Formula & Space group & Case & measured & Functional & Remark & Result \\
\hline
orthorhombic Fe2Sr3O5 & Immm, No. 71 & (010) surface plane, 3.8 Å film & - & r²SCAN & - & largest spin moment on one atom 3.104 μB \\
tetragonal Pd2LaGe2 & I4/mmm, No. 139 & strontium atom occupying a lanthanum lattice site, 1 in 5 & - & r²SCAN & - & lattice constant a 4.392 Å; lattice constant c 10.13 Å; mean distance from the doped site to its 16 nearest neighbours 3.361 Å; change in volume per atom 0.372 % \\
monoclinic TiZrO4 & C2/m, No. 12 & - & TiZrO4 (Pbcn): formation enthalpy = -2024.1 kJ/mol (298 K) & r²SCAN & doubtful: it includes the strain energy of another functional's geometry & formation energy -3.55 eV/atom \\
CoPtSi2 & P21 & - & - & GGA-PBE & doubtful: it includes the strain energy of another functional's geometry & formation energy -0.37 eV/atom \\
Li16Nb2N8O & R-3 & - & a = 5.984 Å (single crystal, single-crystal diffraction) & GGA-PBE & - & lattice constant a 5.976 Å; lattice constant c 25.46 Å \\
SnSi2Ge3 & I-4m2 & Ga substituting for Si, under +1% of biaxial strain in the (001) plane, 25% Ga & - & GGA-PBEsol & - & lattice constant a 4.085 Å; lattice constant c 17.26 Å; mean distance from the doped site to its 4 nearest neighbours 2.458 Å; change in volume per atom 1.109 % \\
monoclinic NiCoB2 & C2/m, No. 12 & (100) surface plane, 3.6 Å film & - & PW91 & - & theoretical band gap 0.00 eV \\
cubic Ge3N4 & I-43d, No. 220 & neutral nitrogen vacancy, 28-atom cell & - & GGA-PBEsol & - & theoretical widest gap near the Fermi level 0.969 eV; theoretical gap between filled and empty levels 0.000 eV \\
orthorhombic Al2Ga3PSb4 & Imm2, No. 44 & (100) surface plane, 8.5 Å film & - & GGA-PBEsol & - & surface energy 0.61 J/m2 \\
WMo2 & C2/m & (010) surface, 4.4 Å film & - & vdW-DF2 & - & work function 4.22 eV \\
monoclinic Cu4AgNi & Cm, No. 8 & - & - & GGA-PBE & - & volume 12.8 Å³/atom \\
AgFeGa4Se8 & P1 & Br substituting for Se (site 2 of 4), 1 in 16 & - & GGA-PBE & - & density of states within about 0.4 eV of the Fermi level 0.276 states/eV per atom; spin polarisation near the Fermi level -27.01 %; net spin moment of the cell 8.705 μB; largest spin moment on one atom 3.256 μB \\
spinel In2CdO4 & Fd-3m, No. 227 & - & a = 9.167 Å (spinel), density = 6.92 g/cm³ (spinel, powder) & GGA-PBE & - & lattice constant a 9.332 Å; density 6.638 g/cm³; mean distance to the nearest neighbour 2.219 Å; mean distance from Cd to its 4 nearest neighbours 2.234 Å \\
monoclinic MoSe2 & P2_1/m, No. 11 & 2D sheet, 1 layer & - & PBE+D3(BJ) & - & cleavage energy 0.52 J/m2 \\
wurtzite AlAs & P6_3mc, No. 186 & silicon atom occupying an aluminum lattice site, 4.17% Si & - & GGA-PBE & doubtful & net spin moment of the cell 0.234 μB; largest spin moment on one atom 0.026 μB \\
Cs2CuNbSe4 & Fddd & - & volume = 33.39 Å³/atom (293 K, diffraction) & GGA-PBEsol & - & volume 32.4 Å³/atom \\
cubic TaAlBa2O6 & Fm-3m, No. 225 & zinc atom occupying an aluminum lattice site, 1 in 4 & - & GGA-PBEsol & - & lattice constant a 7.978 Å; mean distance from the doped site to its 6 nearest neighbours 2.040 Å; change in volume per atom 1.524 % \\
orthorhombic Ga2AlP3 & Cmc2_1, No. 36 & (100) surface plane, 17.5 Å film & - & rSCAN & - & electron affinity 3.87 eV \\
monoclinic GeSiO4 & C2/m, No. 12 & (100) surface plane, 4.4 Å film & - & r²SCAN & - & electron affinity 6.19 eV \\
NaAlSi & P4/nmm & Ge substituting for Al, 1 in 8 & - & r²SCAN & - & lattice constant a 4.130 Å; lattice constant c 7.271 Å; mean distance from the doped site to its 4 nearest neighbours 2.563 Å; change in volume per atom 0.708 % \\
tetragonal VIr & - & (110) surface plane, 9.6 Å film & - & GGA-PBE & doubtful: it includes the strain energy of another functional's geometry & surface energy 2.96 J/m2 \\
ZnS & - & (10-10) surface slab, about 10 Å thick & - & GGA-PBE & - & lattice constant a 3.843 Å; lattice constant b 6.302 Å; mean distance to the nearest neighbour 2.296 Å; height between the outermost atoms 8.119 Å \\
LiZnN & F-43m & (110) surface, 5.2 Å film & - & HSE06@PBE & - & ionization potential 5.04 eV \\
orthorhombic ZnMgGeO4 & Imma, No. 74 & - & - & SevenNet-l3i5 (machine-learned potential) & - & shear modulus (Hill average) 75.57 GPa; Young's modulus (Hill average) 196.1 GPa; highest zone-centre vibration of the computed cell 701.0 cm⁻¹ \\
BC2As & Pmm2 & neutral C-on-B antisite, under +1% of biaxial strain in the (100) plane, 32-atom cell & - & GGA-PBE & - & density of states within about 0.4 eV of the Fermi level 0.082 states/eV per atom \\
orthorhombic Sn8ZnNi & C222, No. 21 & (100) surface plane, 12.9 Å film & - & GGA-PBEsol & - & density of states within about 0.2 eV of the Fermi level 0.501 states/eV per atom \\
CuPt-ordered InGaAs2 & R3m & neutral In vacancy, 28-atom cell & - & r²SCAN & doubtful & net spin moment of the cell 0.476 μB; largest spin moment on one atom 0.117 μB \\
Ir3Ge7-type Mo3Sb7 & - & lead atom occupying an antimony lattice site (7-fold site), 1 in 28 & - & LDA & doubtful & density of states within about 0.4 eV of the Fermi level 0.741 states/eV per atom \\
monoclinic Mo3WS6Se2 & Cm, No. 8 & neutral sulfur vacancy (site 2 of 6), 24-atom cell, from the pure elements & - & PBE+D3(BJ) & - & formation energy 3.53 eV \\
Ni3Sb & Pmmn & (100) surface, 8.6 Å film & - & vdW-DF2 & - & density of states within about 0.2 eV of the Fermi level 0.983 states/eV per atom \\
GaAlAs2 & Cm & (010) surface, 6.0 Å film & - & LDA & doubtful: it includes the strain energy of another functional's geometry & surface energy 0.83 J/m2 \\
monoclinic Rb3CsO4 & C2, No. 5 & - & - & RPBE & - & formation energy -1.03 eV/atom \\